According to MS2, bcc Ti has a V/N of 17.0 Å^3/atom. Experiment gives Ti (Im-3m) a volume of 17.68 Å³/atom (298 K, diffraction). At the DFT (PBE) level, LiPb$_{2}$O$_{6}$I [#225] (-1.5% biaxial strain parallel to (111)) shows a computed smallest direct gap of 2.382 eV. At the rigid-ion Morse (force field) level, TiGe$_{2}$O$_{6}$ [#5] (-3% axial strain in the [001] direction) shows a uniaxial stress (+ tensile, − compressive) of -0.950 GPa. At the HSE06@PBE level, HfSiC$_{2}$ [#156] shows a computed energy gap of 1.73 eV. According to vdW-DF-C09, Pd$_{3}$Ir$_{2}$NiSi$_{3}$ [#6] has an average DOS within approximately ±0.2 eV of the Fermi level of 0.506 states/eV per atom. According to DFT (PBE), Ru5Ni [P-6m2] has a ρλ along the c-axis of 7.403 10⁻¹⁶ Ω m². At the DFT (PBEsol) level, bct Sn [#139] (uniaxial ε_[100] = -3.6%, ε$_{⊥}$ = 0) (remark: doubtful) shows a total energy per atom referenced to zero strain of 7.935 meV per atom. At the DFT-LDA level, Al (fcc (A1) input geometry) shows a computed energy gap of 0.00 eV. As measured, it has a band gap of 0 eV (a metal, no gap). According to DFT (PBEsol), CrNbCSi [R3m] (-1.6% biaxial strain in the (0001) plane) has a net spin moment of 0.05 Bohr magnetons per atom. According to DFT (PBE), Hf$_{2}$NbMoN$_{4}$ [#156] has an average DOS within approximately ±0.2 eV of the Fermi level of 0.483 states/eV per atom. At the PBEsol+D3(BJ)+U level, Mg$_{3}$Sn$_{2}$O$_{5}$ [#71] shows a computed energy gap of 0.00 eV. According to HSE03, ordered YSc$_{0.5}$Ga$_{0.5}$N$_{2}$ [#160] (in the unit cell of Y$_{2}$ScInN$_{4}$) has a computed smallest direct gap of 2.267 eV. At the PBE+U level, GdRuSn [#62] shows a largest local spin magnetic moment μ$_{spin}$ of 6.940 Bohr magnetons. According to DFT (PBEsol), Sc$_{3}$InAl$_{2}$N$_{6}$ [#8] (+0.75% biaxial strain parallel to (001)) has a total energy per atom referenced to zero strain of 1.830 meV per atom and a mean in-plane normal stress in the tension-positive convention of 3.700 GPa. According to DFT (PBE), wurtzite SiGe [P63mc] has a computed smallest direct gap of 0.518 eV. According to LDA+U, WTi$_{2}$VO$_{8}$ [#6] has an average DOS within approximately ±0.4 eV of the Fermi level of 0.164 states/eV per atom, a spin polarisation near the Fermi level of 19.75 % and a largest local spin magnetic moment μ$_{spin}$ of 1.736 Bohr magnetons. At the LAK level, MnFe2CoGe2 [P3m1] (remark: doubtful: it includes the strain energy of another functional's geometry) shows an E$_{form}$ of 0.21 eV/atom. According to DFT-LDA, ordered In$_{0.2}$Ga$_{0.4}$Al$_{0.4}$P [#8] (in the unit cell of InGa$_{2}$Al$_{2}$As$_{5}$) has a directional harmonic mean hole mass ⟨1/m$_{h}$*⟩⁻¹ of 0.203 m₀. According to DFT (PBEsol), Sn5C3Ge2 [P3m1] (remark: doubtful: it includes the strain energy of another functional's geometry) has an E$_{form}$ of 0.67 eV/atom. According to DFT (PBEsol), GaLuO$_{3}$ [#146] (in the unit cell of GaScO$_{3}$) (remark: doubtful) has a ⟨d$_{NN}$⟩ (Lu site, 6-fold coordination) of 2.186 angstrom. According to PBE+D3(BJ), ordered W$_{0.5}$Mo$_{0.5}$SeTe [#187] (-0.75% biaxial strain parallel to (0001)) has a total energy per atom referenced to zero strain of 1.587 meV per atom and a mean in-plane normal stress in the tension-positive convention of -1.490 GPa. At the DFT (r2SCAN) level, MgRu6As2P2 [Amm2] (+2% biaxial strain in the (001) plane) shows an average DOS within approximately ±0.4 eV of the Fermi level of 0.589 states/eV per atom. According to PET-OMat-S (machine-learned potential), CrSi2 [I4/mmm] has an E$_{form}$ of -0.37 eV/atom. In experiments on CrSi2 (P6222), the formation enthalpy is -23.1 kcal/mol (298 K). According to PET-OMAD-S (machine-learned potential), ordered Sn$_{0.5}$Si$_{0.5}$S$_{2}$ [#82] has a lowest q = 0 optical phonon frequency ν$_{opt}$ (minus sign if imaginary) of 85.55 cm⁻¹.